DFT results

Compound; Space group; System; lab value; Method; Remark; Result
FeNi5B6; Amm2; -; -; DFT (r2SCAN); -; "a-axis lattice constant 8.913 Å; b-axis length 2.912 Å; c 7.313 Å"
Cd7S6Se; P1, no. 1; In_{Cd} defect (site 4 of 7), substitution level 1/14; -; DFT (r2SCAN); -; "a-axis lattice constant 4.209 Å; b-axis length 9.373 Å; c 10.26 Å; doped-site bond distance d_avg, averaged over the 4 nearest neighbours 2.576 Å; relative change in volume per atom 1.209 %"
Ba-Pd-Zn-Al compound BaPdZnAl; R3m, no. 160; -; -; DFT (r2SCAN); -; "a-axis lattice constant 4.386 Å; c 17.92 Å; crystal density 5.609 g/cm3; mean nearest-neighbour (NN) spacing 2.775 Å; smallest interatomic separation 2.551 Å"
calcium platinum rhodium germanide Ca3Pt2Rh2Ge4; C2/m, no. 12; In_{Ge} defect (3-fold site), substitution level 1/12; -; DFT (r2SCAN); -; "a-axis lattice constant 5.909 Å; b-axis length 25.12 Å; c 4.130 Å; doped-site bond distance d_avg, averaged over the 3 nearest neighbours 2.632 Å; relative change in volume per atom 1.160 %"
potassium manganese sulfide K2Mn3S4; P2/c, no. 13; -; -; DFT (r2SCAN); not the ground state; "a-axis lattice constant 7.290 Å; b-axis length 6.005 Å; c 11.03 Å"
ordered Cd0.2Hg0.6Zn0.2Te; C2, no. 5; -; -; DFT (r2SCAN); -; "a-axis lattice constant 6.460 Å; b-axis length 32.54 Å; c 4.566 Å"
calcium vanadium oxide CaV2O5; Pmmn, no. 59; Nb_{V} defect, 25% Nb-doped; -; DFT (r2SCAN); not the ground state; "a-axis lattice constant 3.651 Å; b-axis length 11.46 Å; c 4.899 Å; mean dopant–nearest-neighbour distance 1.785 Å; relative change in volume per atom 2.536 %"
magnesium hafnium antimonide MgHfSb; Fmmm, no. 69; -; -; DFT (r2SCAN); -; "a-axis lattice constant 6.105 Å; b-axis length 6.122 Å; c 14.75 Å; crystal density 7.820 g/cm3; mean nearest-neighbour (NN) spacing 2.942 Å; mean nearest-neighbour (NN) distance of antimony for a coordination number of 9 3.031 Å"
AsCuGeTe; R3m, no. 160; -; -; DFT (r2SCAN); -; "a-axis lattice constant 4.113 Å; c 20.11 Å"
FePSe; P21/c, no. 14; -; -; DFT (r2SCAN); -; "a-axis lattice constant 5.710 Å; b-axis length 5.684 Å; c 5.768 Å"
silver arsenide Ag8As; I4/mmm, no. 139; Au_{Ag} defect (next to 10 Ag and 2 As), substitution level 1/24; -; DFT (r2SCAN); -; "a-axis lattice constant 8.721 Å; c 4.137 Å; doped-site bond distance d_avg, averaged over the 12 nearest neighbours 2.920 Å; relative change in volume per atom 0.052 %"
ordered W1.5Mo1.5Al; R32, no. 155; Ge_{Al} defect, substitution level 1/8; -; DFT (r2SCAN); -; "a-axis lattice constant 7.012 Å; c 8.587 Å; doped-site bond distance d_avg, averaged over the 12 nearest neighbours 2.774 Å; relative change in volume per atom -0.087 %"
ordered In0.125Ga0.875Sb; Fmm2, no. 42; Al_{Ga} defect (site 3 of 3), 14.3% Al-doped; -; hybrid DFT (HSE06); -; "a-axis lattice constant 8.756 Å; b-axis length 17.52 Å; c 12.39 Å; doped-site bond distance d_avg, averaged over the 4 nearest neighbours 2.668 Å; relative change in volume per atom 0.181 %"
wurtzite-stannite Cu2HgGeS4; Pmn21; -; a = 7.688, b = 6.556, c = 6.314 Å (X-ray powder diffraction, on the paper's own axes), density = 5.526 g/cm³ (wurtz-stannite, 300 K, X-ray); DFT (r2SCAN); -; "a-axis lattice constant 7.710 Å; b-axis length 6.542 Å; c 6.316 Å; crystal density 5.510 g/cm3; mean nearest-neighbour (NN) spacing 2.297 Å; mean nearest-neighbour (NN) distance of sulfur for a coordination number of 4 2.356 Å"
Ta-Fe compound Ta3Fe; Pm-3n, no. 223; Ti_{Ta} defect, substitution level 1/24; -; DFT (r2SCAN); -; "a-axis lattice constant 5.041 Å; doped-site bond distance d_avg, averaged over the 14 nearest neighbours 2.923 Å; relative change in volume per atom -0.396 %"
ordered Mg0.125Cd0.75Zn0.125Se; I-4m2, no. 119; -; -; DFT (r2SCAN); -; "a-axis lattice constant 8.556 Å; c 12.10 Å"
L12 AgPt3; -; -; a = 3.89 Å (L1_2); DFT (r2SCAN); -; a-axis lattice constant 3.971 Å
Ba-Pd-Ga compound BaPdGa; P63/mmc, no. 194; -; -; DFT (r2SCAN); -; "a-axis lattice constant 4.399 Å; c 9.774 Å"
lithium lanthanum aluminum oxide Li2LaAlO4; I-42m, no. 121; Zn_{Li} defect, substitution level 1/8; -; DFT (r2SCAN); -; "a-axis lattice constant 5.225 Å; c 6.734 Å; doped-site bond distance d_avg, averaged over the 4 nearest neighbours 2.123 Å; relative change in volume per atom 2.268 %"
SnGe3Se8; C2; -; -; DFT (r2SCAN); -; "a-axis lattice constant 8.521 Å; b-axis length 9.702 Å; c 8.521 Å"
Zr3SiO8; I-42m; F substituting for O (4-fold site), 1 in 32; -; hybrid DFT (HSE06); -; "a-axis lattice constant 4.966 Å; c 10.43 Å; mean dopant–nearest-neighbour distance 1.805 Å; relative change in volume per atom 0.722 %"
chalcopyrite AgInS2; I-42d; Cu substituting for Ag, 1 in 8; -; DFT (r2SCAN); -; "a-axis lattice constant 5.834 Å; c 11.36 Å; doped-site bond distance d_avg, averaged over the 4 nearest neighbours 2.347 Å; relative change in volume per atom -1.896 %"
CuAl2-type NiTa2; -; Ga_{Ni} defect, substitution level 1/8; -; DFT (r2SCAN); -; "a-axis lattice constant 6.213 Å; c 4.856 Å; doped-site bond distance d_avg, averaged over the 10 nearest neighbours 2.638 Å; relative change in volume per atom 1.068 %"
VS2; Cmce; -; -; rev-vdW-DF2; -; "a-axis lattice constant 3.167 Å; b-axis length 5.471 Å; c 23.29 Å; crystal density 3.787 g/cm3; mean nearest-neighbour (NN) spacing 2.346 Å; avg. interlayer spacing 5.822 Å"